Calculated properties

Formula & Space group & Case & experimental value & Method & Remark & Result \\
\hline
ordered In0.75Al0.25Sb & Pmm2, no. 25 & under biaxial strain of -0.75% in the (100) plane & - & PBE0 & - & calculated VBM–CBM gap 1.49 eV \\
TaMo2ReS8 & Pmm2, no. 25 & - & - & vdW-DF-C09 & - & me* 0.69 mₑ \\
perovskite RbVF3 & - & - & - & PBE & - & ΔEf -2.61 eV per atom \\
Co4NiSi10 & Immm, no. 71 & [100]–[001] shear strain: +5.4% & - & PBE & - & near-Fermi-level density of states (DOS, window half-width ≈ 0.4 eV) 0.280 states/eV per atom; strain-induced change in total energy 5.461 meV/atom; shear stress σs 2.547 GPa \\
PbSiN2 & R3m, no. 160 & - & - & HSE06@PBE & - & calculated Eg^dir 2.255 eV \\
SnSi5Ge6 & Pm, no. 6 & -0.8% axial strain in the [100] direction & - & r2SCAN & - & first-shell Si bond distance (max.) 2.442 Å; average lateral strain 0.157 % \\
zinc-blende aluminum arsenide & F-43m, no. 216 & under biaxial strain of -4.5% in the (001) plane & - & LDA & - & strain-induced change in total energy 34.52 meV/atom; mean in-plane stress (negative in compression) -5.742 GPa \\
MgLaScO4 & I4mm, no. 107 & - & - & PBE & - & calculated Eg^dir 2.892 eV \\
CrTaN2 & R-3m & - & - & PBEsol & - & ΔEf -0.80 eV per atom \\
ordered Ca0.5Sr0.5TiO3 & P4mm, no. 99 & - & - & PBE & without LO-TO splitting & highest-frequency Γ mode without LO–TO splitting 802 1/cm \\
Pb2TiNbO6 & P4/mmm, no. 123 & - & - & PBEsol & - & near-Fermi-level density of states (DOS, window half-width ≈ 0.2 eV) 0.254 states/eV per atom; maximum local spin moment 0.001 μB \\
Cd3ZnSe4 & P-43m & - & - & PET-MAD-S 1.6 (machine-learned potential) & - & softest optical mode frequency at q = 0 (negative if unstable) 42.59 1/cm \\
ordered Mg0.4Cd0.6S0.8Te0.2 & I-4m2, no. 119 & - & - & PBEsol & without LO-TO splitting & highest-frequency Γ mode without LO–TO splitting 356 1/cm \\
La2ScAl3O9 & Cmmm & - & - & PBE & - & atomic volume 10.6 Å³ per atom \\
ordered Ga0.5Al0.5N & P3m1, no. 156 & - & - & LDA & - & calculated Eg^dir 2.895 eV \\
MnAuP & P-62m, no. 189 & - & - & PBE & - & near-Fermi-level density of states (DOS, window half-width ≈ 0.2 eV) 0.800 states/eV per atom; near-EF spin polarization -28.80 %; maximum local spin moment 3.737 μB \\
ordered Cd0.2Zn0.8S & R3m, no. 160 & - & Cd0.2Zn0.8S (alloy, F-43m): band gap = 3.25 eV (film, 190 nm, optical absorption) & PBEsol & - & calculated VBM–CBM gap 1.53 eV \\
Ga2AlSb3 & I-4m2, no. 119 & under biaxial strain of -3% in the (001) plane & - & MACE-MPA-0 (machine-learned potential) & - & atomic volume 29.0 Å³ per atom \\
pre-perovskite PbTiO3 & I4/m & - & - & PBEsol & - & calculated VBM–CBM gap 2.17 eV \\
ordered Si0.5Ge0.5 & Cm, no. 8 & under biaxial strain of +0.8% in the (001) plane & - & PBE & - & lattice parameter a 20.57 Å; lattice parameter b 4.003 Å; unit-cell edge length c 6.923 Å; ρ_calc 3.737 g/cm3; average nearest-neighbor distance 2.418 Å; distance from silicon to the closest atom in its first coordination shell 2.380 Å \\
indium monoselenide & - & freestanding sheet & - & r2SCAN & - & valence band maximum below the vacuum level 6.28 eV \\
Mg2CrAg5C2 & P4/mbm, no. 127 & - & - & PBE & - & net spin moment 0.00 μB per atom \\
Pb3Ti2SnO9 & Cm, no. 8 & [001]–[010] shear strain: +3% & - & PBEsol & - & harmonic mean of the directional hole effective masses 0.569 mₑ; strain-induced change in total energy 2.113 meV/atom; shear stress σs 2.112 GPa \\
InAlCO & P3m1 & -2.4% biaxial strain in the (0001) plane & - & PBEsol & - & lattice parameter a 3.337 Å; unit-cell edge length c 5.502 Å; ρ_calc 5.314 g/cm3; average nearest-neighbor distance 1.983 Å; distance from aluminum to the closest atom in its first coordination shell 1.920 Å; first-shell Al bond distance (max.) 1.979 Å \\
Bi3SbPO4Cl & Cm & - & - & PBE+D3 & - & calculated VBM–CBM gap 1.02 eV \\
ordered HgSe0.8Te0.2 & I-4m2, no. 119 & -1% axial strain in the [001] direction & - & LDA & - & strain-induced change in total energy 0.178 meV/atom; σ_uniaxial (tensile > 0) -0.196 GPa \\
α-silver orthovanadate & - & under biaxial strain of +3% in the (001) plane & - & PBEsol & - & me* 1.43 mₑ \\
CSi3 & P-4m2, no. 115 & - & - & LDA & doubtful & near-Fermi-level density of states (DOS, window half-width ≈ 0.2 eV) 0.146 states/eV per atom \\
η-AuSn4 & Ccce, no. 68 & under biaxial strain of -0.5% in the (001) plane & unstrained AuSn4 (Aea2): volume = 24.84 Å³/atom (diffraction) & revTPSS & - & atomic volume 24.6 Å³ per atom \\
ordered In0.5Al0.5Bi & R-3m, no. 166 & - & - & PBE & - & near-Fermi-level density of states (DOS, window half-width ≈ 0.2 eV) 0.614 states/eV per atom; average electron speed at the Fermi level 8.148 10⁵ m/s \\
BeGeCTe & I212121, no. 24 & [100] axis strained by -2.4%, remaining dimensions unchanged & - & r2SCAN & - & average nearest-neighbor distance 2.072 Å; distance from tellurium to the closest atom in its first coordination shell 2.528 Å; first-shell Te bond distance (max.) 2.580 Å \\
ordered Hf0.5Ti0.5TaSi4 & Pm, no. 6 & under biaxial strain of -2.4% in the (001) plane & - & r2SCAN & - & first-shell Ti bond distance (max.) 2.857 Å; relative change in the (001) interplanar spacing 2.236 % \\